Computed values

B3LYP gives Co₂FeSi (space group Fm3̄m, No. 225) a volume of 11.4 A^3/atom.

vdW-DF3-opt2 gives full-Heusler Ru₂VSi a volume of 12.8 A^3/atom.

r2SCAN predicts that beta-Ti3Au (space group Pm-3n) has a volume of 16.4 A^3/atom. When it is measured, the volume is 16.54 Å³/atom (diffraction).

PBE0 gives K₃NaSn₃Se₈ (space group P4/nbm, No. 125) a volume of 31.8 A^3/atom.